{"compound": "tetragonal BaCu2S2", "system": "-0.75% uniaxial strain along [110]", "method": "r2SCAN", "volume [Å^3/atom]": 19, "lab value": "unstrained BaCu2S2 (Pnma): volume 19.67 Å³/atom (diffraction)"}
{"compound": "Ti8SiC3", "space_group": "R-3m", "method": "PBEsol", "volume [Å^3/atom]": 14}